First-principles data

Crystal  Space group  Theory  Result  experiment
Pb4La4Ti7O24  Cmce  r2SCANh  calculated VBM–CBM gap 2.53 eV  -
Tl₂Hg₃S₄  No. 215  r2SCAN  V/N 29.6 Å³/atom  Tl2Hg3S4 (C2/c): volume = 25.07 Å³/atom (293 K, diffraction)